DFT results

## PbGeI$_{4}$ in C2/m
PBE0@PBE results
calculated E$_{g}$^dir: 2.926 eV

## MgC$_{2}$ (magnesium carbide) in I4/mmm
PBE results
volume: 12.5 Å3/atom

## FeB-type TiSi, biaxially strained by +1% in the (001) plane
PBEsol results
a: 6.519 Å
b: 3.658 Å
lattice parameter c: 4.939 Å
density: 4.284 g/cm³
average nearest-neighbor distance: 2.474 Å
shortest center-to-vertex distance in the Si coordination polyhedron: 2.404 Å
measured: TiSi (Pnma): a = 6.55, b = 3.64, c = 4.99 Å (published cell of synthetic TiSi, on the paper's own axes); unstrained TiSi (FeB type, Pnma): density = 4.34 g/cm³

## CsCl-type NiAl, -2.4% axial strain in the [001] direction
PBE results
volume: 12.0 Å3/atom
measured: unstrained NiAl (Pm-3m): volume = 11.96 Å³/atom (diffraction)

## Al5As4Sb in Cm
PBE+D3 results
volume: 24.6 Å3/atom

## Sc2InN3 in Immm
PBE results
remark: doubtful: it includes the strain energy of another functional's geometry
energy difference ΔE with respect to the C2/m arrangement having 44% dissimilar-atom pairs: 8.320 meV/atom

## ordered Zr$_{0.25}$Hf$_{0.75}$S$_{2}$, isolated sheet
PBE+rVV10L results
EA: 5.20 eV

## GeBiSb$_{3}$Te$_{7}$ in P3m1
PBE results
remark: doubtful: it includes the strain energy of another functional's geometry
E$_{f}$: -0.14 eV/atom

## ordered InP$_{0.5}$As$_{0.5}$ in P-4m2, +0.75% axial strain in the [001] direction
GFN1-xTB (tight binding) results
lowest Γ-point phonon frequency excluding acoustic modes (imaginary reported as negative): 34.07 cm^-1

## cubic KCdF$_{3}$ in Pm-3m
PBEsol results
volume: 17.0 Å3/atom
measured: KCdF3 (Pnma): volume = 16.13 Å³/atom (diffraction)

## AuIn$_{2}$Sn$_{2}$Sb (gold indium tin antimonide) in R3m, biaxially strained by +2.4% in the (0001) plane
PBEsol results
density of electronic states g(E) within roughly 0.2 eV on either side of the Fermi level: 0.463 states/eV per atom
⟨σ$_{∥}$⟩ (tension positive): 0.921 GPa

## HfMoSi$_{4}$ (hafnium molybdenum silicide) in F222
PBEsol results
density of electronic states g(E) within roughly 0.2 eV on either side of the Fermi level: 0.313 states/eV per atom